La2Mn2O3Te2 (space group I4/mmm, No. 139) ((100) plane strained biaxially by -1.6%) was studied in HSE06, where its calculated smallest direct gap equals 2.302 eV, its energy relative to the unstrained cell equals 4.221 meV/atom and its mean in-plane stress, positive in tension equals -2.141 GPa.
ordered Cd0.5Mg0.5S (space group Pmn2_1, No. 31) (+1.2% uniaxial deformation along [001]) was studied in r2SCANh, where its calculated smallest direct gap equals 3.072 eV.
Within mBJ, LiAgAl2Se4 (space group I-4, No. 82) is found to have a calculated smallest direct gap of 3.185 eV.
Within HSE06, CaCd2ZnSe4 (space group R3m, No. 160) is found to have a calculated smallest direct gap of 1.794 eV.
Within HISS, YAlO2S (space group P4mm) (on the lattice of BiAlO2S) is found to have a calculated smallest direct gap of 5.152 eV.
Ti2Sn2O7 (space group C2/m, No. 12) was studied in AM05, where its calculated smallest direct gap equals 0.544 eV.
Within mBJ, Na2PbI4 (space group Cmmm, No. 65) ((001) plane strained biaxially by -2.4%) is found to have a calculated smallest direct gap of 3.636 eV.
Within DD-r2SCANH+SOC, Sr2CdBi2 (space group Cmc2_1, No. 36) is found to have a calculated smallest direct gap of 0.181 eV.
Within PBEsol, ordered Ga0.875Al0.125P (space group R3m, No. 160) is found to have a calculated smallest direct gap of 1.640 eV.
Within LDA, Ag2PbSiS2Se2 (space group C2, No. 5) is found to have a calculated smallest direct gap of 0.857 eV.
Within PBEsol, ordered In0.2Ga0.4Al0.4Sb (space group Cm, No. 8) is found to have a calculated smallest direct gap of 0.370 eV.
SrTa2O6 (space group P-31m, No. 162) was studied in N12-SX, where its calculated smallest direct gap equals 6.180 eV. In the lab, SrTa2O6 (orthorhombic, Pnma) shows a band gap of 4.4 eV.
Within HSE06, Li2NbSbO6 (space group R-3) (on the lattice of Li2NbBiO6) is found to have a calculated smallest direct gap of 4.600 eV.
Within LDA (VWN), ordered K0.5Na0.5CuSe (space group P-3m1, No. 164) ((0001) plane strained biaxially by -3%) (remark: doubtful: the gap is so narrow that the bands may be crossed or inverted) is found to have a calculated smallest direct gap of 0.021 eV.
Ga2Se2Te (space group I4_1md, No. 109) (-1% uniaxial deformation along [001]) was studied in r2SCAN, where its calculated smallest direct gap equals 2.234 eV.
Within LAK, TaMnIrAl (space group F-43m, No. 216) is found to have a calculated smallest direct gap of 0.974 eV.
Within AM05+U, Cu2ZnY2Se5 (space group Cm) (on the lattice of Cu2ZnIn2Se5) is found to have a calculated smallest direct gap of 0.992 eV.
ordered K0.5Rb1.5PtH2 (space group P-4m2, No. 115) (-0.8% uniaxial deformation along [100]) was studied in HSE06, where its calculated smallest direct gap equals 2.846 eV.
chalcopyrite CdSiAs2 (space group I-42d) (+3% shear strain between [110] and [001]) was studied in HSE06, where its calculated smallest direct gap equals 1.355 eV, its energy relative to the unstrained cell equals 3.251 meV/atom and its shear stress equals 1.447 GPa. Experiment gives unstrained CdSiAs2 (I-42d) a band gap of 1.6 eV.
Cs2Hg3Hf2S8 (space group P-1) was studied in HSE12s, where its calculated smallest direct gap equals 3.136 eV.
Within HSE06, Cs2HgPo2 (space group C2/m, No. 12) (under uniaxial strain of +1.5% in the [001] direction, other dimensions fixed) is found to have a calculated smallest direct gap of 1.857 eV.
Within vdW-DF3-opt2, ordered AlP0.2As0.6Sb0.2 (space group R3m, No. 160) is found to have a calculated smallest direct gap of 0.726 eV.
K2S (space group Fm-3m, No. 225) was studied in GW (G₀W₀@PBE), where its calculated smallest direct gap equals 4.454 eV.
CaCuTeF (space group P4/nmm, No. 129) ((001) plane strained biaxially by -1.5%) was studied in PBEsol, where its calculated smallest direct gap equals 1.826 eV.
Within ωB97X, Mg2CdZn3Te6 (space group P3m1) (+1.6% biaxial strain in the (0001) plane) is found to have a calculated smallest direct gap of 6.034 eV.
Cs2Te5 (space group C2/m, No. 12) was studied in r2SCAN+SOC, where its calculated smallest direct gap equals 0.899 eV.
ordered MgSe0.25Te0.75 (space group I-42m, No. 121) ((001) plane strained biaxially by +1.6%) was studied in DD-RSH-CAM+SOC, where its calculated smallest direct gap equals 3.352 eV.
Within RS-DDH, B2NP (space group P-4m2, No. 115) ((110) plane strained biaxially by -3%) is found to have a calculated smallest direct gap of 1.782 eV.
Within HSE06, CaP4 (space group P2_1/c, No. 14) is found to have a calculated smallest direct gap of 1.736 eV.
NaAgAl2S4 (space group I-4, No. 82) ((001) plane strained biaxially by +1%) was studied in HISS, where its calculated smallest direct gap equals 4.424 eV, its energy relative to the unstrained cell equals 0.640 meV/atom and its mean in-plane stress, positive in tension equals 0.469 GPa.
Cu2SnBr6 (space group R-3, No. 148) (pressure: 8 GPa) was studied in PBEsol+D3(BJ), where its calculated smallest direct gap equals 0.318 eV.
Within HSE06, Cu3AsS4 (space group Pmn2_1, No. 31) (remark: doubtful: the result may owe much to the strain of another method's geometry) is found to have a calculated smallest direct gap of 0.979 eV. When Cu3AsS4 (Pmn21) is measured, the smallest direct gap is 1.44 eV (optical and photocurrent spectra).